LDA predicts that In substituting for Ga in AuGaAl (space group I-4m2) (under +4.5% of biaxial strain in the (001) plane, 1 in 8) has a near-Fermi-level density of states (DOS, window half-width ≈ 0.4 eV) of 0.294 states/eV per atom. r2SCAN gives a neutral hafnium-on-indium antisite (HfIn) in cubic InHf3N4 (space group Pm-3m) (32-atom host supercell) a near-Fermi-level density of states (DOS, window half-width ≈ 0.4 eV) of 0.275 states/eV per atom. r2SCAN predicts that rhombohedral Co9MoTa2 (space group R-3m) has a near-Fermi-level density of states (DOS, window half-width ≈ 0.4 eV) of 0.808 states/eV per atom. PBE predicts that Cd2Sn2Hg4Te7S (space group I4/mmm) has a near-Fermi-level density of states (DOS, window half-width ≈ 0.4 eV) of 0.363 states/eV per atom. PBEsol gives NbMoCSi (space group P3m1) (remark: doubtful: the average over energy may be far from the value at the Fermi level itself, and can even change the other way) a near-Fermi-level density of states (DOS, window half-width ≈ 0.4 eV) of 0.605 states/eV per atom. r2SCAN predicts that a neutral O vacancy (4-fold site) in Hf3NbO8 (space group I-42m) (24-atom cell) (remark: doubtful) has a near-Fermi-level density of states (DOS, window half-width ≈ 0.4 eV) of 0.317 states/eV per atom. revPBE predicts that CaCu5-type Co5Y has a near-Fermi-level density of states (DOS, window half-width ≈ 0.4 eV) of 1.382 states/eV per atom, a spin polarisation in the vicinity of the Fermi level of -69.22 % and a maximum spin magnetic moment on a single atom of 1.550 Bohr magnetons. When it is measured, the ordered moment is 1.77 μB (for Co, polarized neutron diffraction). PBEsol gives a sheet of TaS2 (remark: doubtful) a near-Fermi-level density of states (DOS, window half-width ≈ 0.4 eV) of 0.599 states/eV per atom. LDA gives monoclinic AlMo2Li3O6 (space group C2/m) a near-Fermi-level density of states (DOS, window half-width ≈ 0.4 eV) of 0.078 states/eV per atom. PBEsol predicts that cubic PbAl3 (space group Pm-3m) (remark: doubtful) has a near-Fermi-level density of states (DOS, window half-width ≈ 0.4 eV) of 0.479 states/eV per atom. PBE gives P substituting for Si (site 1 of 3) in GeSi7 (space group R3) (under -1.5% of biaxial strain in the (0001) plane ({111} on the underlying cubic axes), 1 in 28) a near-Fermi-level density of states (DOS, window half-width ≈ 0.4 eV) of 0.185 states/eV per atom. RPBE predicts that a neutral silicon monovacancy (VSi) in tetragonal dihafnium silicide (space group I4/mcm) (24-atom host supercell) has a near-Fermi-level density of states (DOS, window half-width ≈ 0.4 eV) of 0.520 states/eV per atom. r2SCAN predicts that an oxygen-for-chlorine substitution (OCl) (site 2 of 5) in monoclinic heptascandium decachloride (space group C2/m) (1/20 substitution) has a near-Fermi-level density of states (DOS, window half-width ≈ 0.4 eV) of 0.435 states/eV per atom. PBE predicts that a scandium-for-titanium substitution (ScTi) in tetragonal Al6MoTi (space group P4/mmm) (doped at 1 in 4, biaxially strained by -1.2% in the (001) plane) has a near-Fermi-level density of states (DOS, window half-width ≈ 0.4 eV) of 0.337 states/eV per atom. LDA gives orthorhombic IrTiSi2 (space group Pmc21) a near-Fermi-level density of states (DOS, window half-width ≈ 0.4 eV) of 0.562 states/eV per atom. r2SCAN+D3(BJ)-ATM gives a scandium-for-hafnium substitution (ScHf) (site 1 of 2) in rhombohedral Nb2Hf3C5 (space group R-3m) (x_Sc = 11.1%) a near-Fermi-level density of states (DOS, window half-width ≈ 0.4 eV) of 0.262 states/eV per atom.